First-principles data

When chalcopyrite CuGaS₂ is calculated with optB88-vdW, the isotropic modulus of rigidity is 34.4 GPa, the isotropic Young's modulus is 89.8 GPa, the aggregate Poisson's ratio is 0.304, the elastic stiffness coefficient c11 is 104 GPa, the elastic stiffness coefficient c12 is 61.8 GPa and the elastic stiffness coefficient c13 is 62.7 GPa. We ran r2SCAN+D3 on W18O49 (P2/m) and found that its unit cell dimension a is 14.029 Å, its lattice parameter b is 3.781 Å, its lattice parameter c is 17.694 Å and its crystallographic angle β is 110.65 degrees. In the lab, W18O49 (P2/m) shows a = 18.318, b = 3.783, c = 14.028 Å (diffraction structure refinement, on the paper's own axes). When ferberite (FeO₄W) is calculated with HSEsol, the heat of formation is -2.0 eV/atom. When FeO4W (P2/c) is measured, the formation enthalpy is -1155 kJ/mol (298 K). We ran DFT (PBEsol) on orthoferrite FeO₃Sm (Pnma) and found that its mean atomic volume is 11 A^3/atom. In experiments on it, the volume is 11.63 Å³/atom (diffraction). When CrO₆Sc₃ (R3̄) is calculated with PBE0 (remark: without LO-TO splitting), the highest phonon wavenumber at q = 0 (without LO–TO splitting) is 710 cm⁻¹. When 2-MnP₄ is calculated with r2SCAN+D4, the heat of formation is -0.4 eV/atom. We ran HSE06 hybrid DFT on zircon LuO₄V and found that its unit cell dimension a is 7.035 Å and its lattice parameter c is 6.210 Å. As measured, it has a = 7.024, c = 6.232 Å (zircon type). We ran r2SCAN0 on orthorhombic Al₂O₁₂W₃ (remark: the highest polar mode's) and found that its TO phonon wavenumber at the Brillouin zone centre is 1097 cm⁻¹. We ran PBE+D3 on zinc-blende AsGa and found that its total (electronic + ionic) dielectric constant is 16. In the lab, it shows a static permittivity of 12.5 (zincblende, 300 K). We ran r2SCAN+rVV10 on Tl3AsS4 (Pnma) and found that its energy required to separate the solid into free neutral atoms is 3.18 eV/atom. When olivine-type Al₂BeO₄ is calculated with PBE+D3, the mean atomic volume is 8 A^3/atom. Experiment gives it a volume of 8.14 Å³/atom (diffraction). When Br₃In (C2/m) is calculated with HSE06+D3, the mean atomic volume is 30 A^3/atom. In the lab, it shows a volume of 30.33 Å³/atom (diffraction). When AlO₈Te₂V (P2₁/c) is calculated with LAK, the mean atomic volume is 13 A^3/atom. When it is measured, the volume is 13.05 Å³/atom (298 K, diffraction). We ran r2SCANh on diamond cubic Si (Fd3̄m) and found that its elastic stiffness coefficient c33 is 171 GPa, its elastic stiffness coefficient c44 is 83.4 GPa and its elastic stiffness coefficient c66 is 83.4 GPa. In experiments on it, the C33 is 165.7 GPa (single crystal, literature standard; sample axes, axes 1 and 2 not cube axes) and the C44 is 80 GPa (single crystal, 300 K). We ran r2SCAN meta-GGA on NbFeSb (F-43m) and found that its isotropic modulus of rigidity is 89.1 GPa, its elastic stiffness coefficient c12 is 97.2 GPa and its elastic stiffness coefficient c13 is 97.2 GPa. When FeGdO₃ perovskite is calculated with RPBE, under hydrostatic pressure, the K_0 is 151 GPa. Measurements on FeGdO3 (Pnma) find a bulk modulus of 182 GPa (FeGdO3-type perovskite, isothermal, from high-pressure compression).